Simulation summary

Crystal & Space group & Case & experiment & Functional & Remark & Result \\
\hline
rhombohedral Zr3BN & R32 & - & - & HSE06 & - & DOS near E_F (about ±0.2 eV) 0.473 states/eV per atom \\
chalcopyrite CuBSe2 & I-42d & (100) plane strained biaxially by -3% & - & PBEsol & - & calculated band-gap energy 1.2 eV \\
orthorhombic Ti3MoCN3 & Pmm2 & - & - & r2SCAN & - & mean atomic volume 10 Å^3/atom \\
SrScF5 & P-1 & - & - & PET-MAD-S 1.6 (machine-learned potential) & - & Voigt–Reuss–Hill shear modulus 20.50 GPa; Hill Young's modulus E_H 52.19 GPa; Hill-averaged Poisson ratio 0.273; polycrystalline longitudinal sound velocity 4.271 km s⁻¹; v_t (polycrystal) 2.387 km s⁻¹; Debye temperature derived from elastic moduli 320.8 K \\
cubic MgZrCuAg & F-43m & - & - & PBEsol & - & bulk modulus B_0 107 GPa \\
CuInS2 & R3m & - & CuInS2 (I-42d): formation enthalpy = -222 kJ/mol (give or take 0.034, from 902 to 1,110 K, by Knudsen-cell mass spectrometry) & r2SCAN & - & formation enthalpy -0.6 eV per atom \\
HfCuAl & P4/nmm & - & - & HSE06 & - & DOS near E_F (about ±0.2 eV) 0.458 states/eV per atom \\
GaAl3As2Bi2 & P3m1 & on the lattice of GaAl3As2Sb2 & - & PET-MAD-S 1.6 (machine-learned potential) & without LO-TO splitting & maximum zone-center phonon frequency (no LO-TO splitting) 373 1/cm \\
Hf2Al & P-62m & - & - & PBEsol & - & DOS near E_F (about ±0.2 eV) 0.661 states/eV per atom; Voigt–Reuss–Hill shear modulus 69.86 GPa; Hill Young's modulus E_H 173.7 GPa; elastic modulus C11 186.6 GPa; elastic modulus C12 57.13 GPa; elastic modulus C13 82.19 GPa \\
cubic NbCoSi & F-43m & - & - & r2SCAN & - & CBM effective mass 0.23 m0 \\
hexagonal BaNiO3 & P63mc & +1.5% axial strain in the [11-20] direction & unstrained BaNiO3 (P63mc): volume = 13.20 Å³/atom (diffraction) & PET-OMat-S (machine-learned potential) & - & mean atomic volume 14 Å^3/atom \\
tetragonal Au2AgAl & P4/mmm & - & - & MS1 & doubtful & mean Fermi speed 9.802 10⁵ m/s \\